DFT results

Task: estimate the DFT-PBEsol result for Sr₂Zn₄Ga₃Sn (space group P-4m2, tetragonal) (at 4 GPa).
Answer: density of states within about 0.2 eV of the Fermi energy 0.323 states/eV per atom

Task: estimate the SevenNet-0 (machine-learned potential) result for MnRhNiAl (space group Pmmm, orthorhombic) (remark: doubtful: it relaxed to a cell whose proportions differ from the given one's by over 8%; without LO-TO splitting).
Answer: highest Γ-point phonon frequency 261 1/cm

Q: What does DFT-PBEsol give for MgPb2Sn2Te5 (space group R3m)?
A: The theoretical direct band gap is 0.326 eV.

Q: What does MACE-MPA-0 (machine-learned potential) give for NiCu₇ (space group I4/mmm, tetragonal)?
A: The GH is 51.17 GPa, the E_VRH is 136.6 GPa, the elastic stiffness constant C11 is 167.7 GPa, the elastic stiffness constant C12 is 122.1 GPa, the elastic stiffness constant C13 is 121.5 GPa and the elastic stiffness constant C33 is 171.2 GPa.

Q: What does optB88-vdW give for C₁₀H₄F₃NO₂S (space group P2₁/c, monoclinic) (at 2 GPa) (remark: doubtful)?
A: The hole effective mass (harmonic mean over directions) is 4.750 mₑ.

Task: estimate the rVV10 result for CCl₂F₃I (space group Cmce, orthorhombic).
Answer: heat of formation -1.09 eV atom⁻¹

Q: What does DFT (LDA) give for BaRhIrSn2 (space group P4/nmm) (remark: doubtful: it includes the strain energy of another functional's geometry)?
A: The heat of formation is -0.52 eV atom⁻¹.

Task: estimate the DFT-PBEsol result for cobalt cyanamide (space group P6₃/mmc, hexagonal).
Answer: cell volume per atom 8.5 Å^3/atom

Q: What does MACE-MPA-0 (machine-learned potential) give for HfCo₇ (space group P-6m2, hexagonal)?
A: The elastic stiffness constant C44 is 52.00 GPa, the ν_VRH is 0.350, the polycrystalline longitudinal sound velocity is 5.098 km/s, the speed of sound (shear waves, polycrystal) is 2.446 km/s and the Debye temperature from elastic wave velocities is 357.8 K.

Q: What does TASK give for LiSe (space group Cmce, orthorhombic)?
A: The effective mass of electrons is 0.65 mₑ.

Task: estimate the DFT-r2SCAN result for K₂Cr₂B₂O₇ (space group P1, triclinic).
Answer: theoretical gap between occupied and unoccupied bands at the sampled k-points (may overestimate the band gap, reported as 0 below 0.1 eV) 0.83 eV

Task: estimate the rev-vdW-DF2 result for BAl₃Sb₂As₂ (space group Cmm2, orthorhombic).
Answer: density of states within about 0.2 eV of the Fermi energy 0.024 states/eV per atom

Task: estimate the DFT-PBEsol result for MgGeS₂ (space group P4/mmm, tetragonal).
Answer: GH 50.22 GPa, E_VRH 123.2 GPa, elastic stiffness constant C11 143.4 GPa, elastic stiffness constant C12 59.48 GPa, elastic stiffness constant C13 23.25 GPa and elastic stiffness constant C33 175.8 GPa

Q: What does DFT-HSE06 give for SrGaSiH (space group P3m1)?
A: The cell volume per atom is 18.8 Å^3/atom.
In experiments on SrGaSiH (P3m1), the volume is 19.00 Å³/atom (diffraction).

Task: estimate the PET-OMat-S (machine-learned potential) result for YScInN₃ (space group Imm2, orthorhombic) (uniaxially strained by +0.75% along [001]).
Answer: cell volume per atom 13.2 Å^3/atom

Q: What does DFT-r2SCAN give for Ti₃Rh₂Cu₂Al (space group Pmm2, orthorhombic) (+2.4% (001) biaxial strain, out-of-plane dimension fixed)?
A: The theoretical band-gap energy is 0.00 eV.